First-principles data

SevenNet-l3i5 (machine-learned potential) predicts that Co₂ZnGe₂ (P3̄m1) (on the lattice of Co2SiGe2) (remark: without LO-TO splitting) has a highest Γ-point phonon frequency of 268 1/cm. DFT (PBEsol) predicts that NaInI4 (I-4) (remark: doubtful: it relaxed to a cell whose proportions differ from the given one's by over 8%; without LO-TO splitting) has a highest Γ-point phonon frequency of 183 1/cm. vdW-DF-cx gives MoPt₂ (Immm) (+1.6% biaxial strain in the (100) plane) (remark: without LO-TO splitting) a highest Γ-point phonon frequency of 171 1/cm. HSE06 hybrid DFT gives Pb2C (I-4m2) (remark: without LO-TO splitting) a highest Γ-point phonon frequency of 542 1/cm. HSE06 hybrid DFT predicts that HfMo2Si2C5 (P3m1) (on the lattice of TiMo2Si2C5) (remark: without LO-TO splitting) has a highest Γ-point phonon frequency of 856 1/cm. r2SCAN meta-GGA predicts that ordered Hf₀.₅Ti₁.₅MoPt (I4mm) (-1.2% biaxial strain in the (110) plane) (remark: without LO-TO splitting) has a highest Γ-point phonon frequency of 307 1/cm. r2SCAN meta-GGA gives BaZnGa2Al (I-4m2) (-2% uniaxial strain along [001]) (remark: without LO-TO splitting) a highest Γ-point phonon frequency of 258 1/cm. DFT (PBEsol) gives MnPd₅ (P6̄2m) (remark: not the ground state; without LO-TO splitting) a highest Γ-point phonon frequency of 226 1/cm. DFT (PBEsol) predicts that wurtzite MgSe (P63mc) (-4.5% biaxial strain in the (10-10) plane, other dimensions held) (remark: without LO-TO splitting) has a highest Γ-point phonon frequency of 323 1/cm. r²SCAN+D3(BJ) predicts that HfSnPtSe₆ (R3) (at 3 GPa) (remark: without LO-TO splitting) has a highest Γ-point phonon frequency of 235 1/cm. r²SCAN+D4 gives ordered Mg₀.₄Cd₀.₂Zn₀.₄Te (I4̄m2) (remark: without LO-TO splitting) a highest Γ-point phonon frequency of 300 1/cm. optB88-vdW predicts that HfNbSe₂Te₂ (P3̄m1) (remark: without LO-TO splitting) has a highest Γ-point phonon frequency of 245 1/cm. rVV10 gives TlF (P4/nmm) (at 1.5 GPa) (remark: without LO-TO splitting) a highest Γ-point phonon frequency of 208 1/cm. r2SCAN meta-GGA predicts that CuCd₂GaSe₄ (I4̄) (-2.4% biaxial strain in the (110) plane) (remark: without LO-TO splitting) has a highest Γ-point phonon frequency of 250 1/cm. vdW-DF3-opt2 predicts that hexagonal-diamond Ge (P63/mmc) (-1% uniaxial strain along [1-100]) (remark: without LO-TO splitting) has a highest Γ-point phonon frequency of 288 1/cm. Measurements on unstrained Ge (4-layer polytype, P63/mmc) find a highest zone-centre phonon of 299 cm⁻¹ (powder, Raman). r²SCAN+D3(BJ) gives BiSbAlS₄Cl (Cm) (on the lattice of BiSbAlS4Br) (remark: without LO-TO splitting) a highest Γ-point phonon frequency of 362 1/cm. Stillinger-Weber (force field) gives ordered HgS₀.₂Se₀.₂Te₀.₆ (R3m) (remark: without LO-TO splitting) a highest Γ-point phonon frequency of 319 1/cm. HSE06 hybrid DFT predicts that MgY₃C (Pm3̄m) (remark: without LO-TO splitting) has a highest Γ-point phonon frequency of 260 1/cm. DFT (PBEsol) gives Al₂Se₃ (Cc) (+2% biaxial strain in the (001) plane, other dimensions held) (remark: without LO-TO splitting) a highest Γ-point phonon frequency of 411 1/cm. vdW-DF3-opt1 predicts that ordered ScBr₂I₀.₅Cl₀.₅ (Cm) (remark: without LO-TO splitting) has a highest Γ-point phonon frequency of 306 1/cm. DFT (PBEsol) predicts that ordered GeS₀.₂Se₀.₂Te₀.₆ (Cm) (remark: without LO-TO splitting) has a highest Γ-point phonon frequency of 232 1/cm. PET-OMat-S (machine-learned potential) predicts that chalcopyrite AgInSe₂ (I4̄2d) (+0.5% biaxial strain in the (110) plane) (remark: without LO-TO splitting) has a highest Γ-point phonon frequency of 190 1/cm. When unstrained AgInSe2 (I-42d) is measured, the highest zone-centre phonon is 219 cm⁻¹ (single crystal, polarised far-infrared reflectivity at room temperature). DFT (PBEsol) predicts that CaYPd₄Ga₂ (P6̄m2) (remark: without LO-TO splitting) has a highest Γ-point phonon frequency of 210 1/cm. DFT (PBEsol) gives Rb₂SiP₂ (Ibam) (on the lattice of K2SiP2) (remark: without LO-TO splitting) a highest Γ-point phonon frequency of 497 1/cm. PET-OMat-S (machine-learned potential) predicts that Si₇C (Amm2) (remark: without LO-TO splitting) has a highest Γ-point phonon frequency of 629 1/cm. r2SCAN meta-GGA gives Al2SeS (P2/m) (remark: without LO-TO splitting) a highest Γ-point phonon frequency of 479 1/cm. r²SCAN+D4 gives BaMg₂As₂O₈ (R3̄) (at 6 GPa) (remark: without LO-TO splitting) a highest Γ-point phonon frequency of 928 1/cm. DFT (PBEsol) gives spinel ZnGa₂O₄ (+3% uniaxial strain along [110], other dimensions held) (remark: without LO-TO splitting) a highest Γ-point phonon frequency of 655 1/cm. In the lab, unstrained ZnGa2O4 (Fd-3m) shows a highest zone-centre phonon of 706 cm⁻¹ (powder, Raman). PET-OMat-S (machine-learned potential) predicts that BaMg₂Zn₂ (Cmmm) (remark: without LO-TO splitting) has a highest Γ-point phonon frequency of 198 1/cm. DFT (PBEsol) predicts that Ag₂SiO₃ (P2₁/c) (remark: without LO-TO splitting) has a highest Γ-point phonon frequency of 963 1/cm. r2SCAN meta-GGA gives CdInGaSe₂Te₂ (C2) (at 2 GPa) (remark: without LO-TO splitting) a highest Γ-point phonon frequency of 245 1/cm. DFT (PBEsol) gives HfNi₂Cu (P4/mmm) (remark: without LO-TO splitting) a highest Γ-point phonon frequency of 242 1/cm.